Calculated properties

PBEsol+D3(BJ) predicts that K2Li4AsSb in Pmm2, #25 has a conduction-band effective mass of 0.26 m0.
r2SCAN predicts that In2GaAlP4 in Cm, #8 has a V/N of 23.0 Å^3/atom.
PET-MAD-S 1.6 (machine-learned potential) gives WSi in P213, #198 a V/N of 14.2 Å^3/atom.
Stillinger-Weber (force field) gives CdS in R3m (remark: without LO-TO splitting) a top zone-centre optical mode of 383 1/cm. In the lab, CdS (F-43m) shows a highest zone-centre phonon of 246 cm⁻¹ (film, 4.1 nm, 100 K, in situ resonant Raman).
r2SCAN predicts that V5Ni in P2/m, #10 (+1% biaxial strain in the (001) plane) has a minimum optical phonon frequency ω_min at the Γ point (imaginary modes negative) of 141.2 1/cm.
HSE06 predicts that HfTaNiSi3 in Amm2 has a Debye temperature (elastic) of 386.4 K.
LDA predicts that cubic CaSiO3 perovskite (+4.5% biaxial strain in the (110) plane) has an energy difference ΔE with respect to the unstrained lattice of 56.84 meV per atom and an average in-plane stress (tensile positive) of 21.36 GPa.
HSE06 predicts that In in P63/mmc (started as P63/mmc) (remark: doubtful) has an average Fermi velocity of 14.48 10⁵ m/s.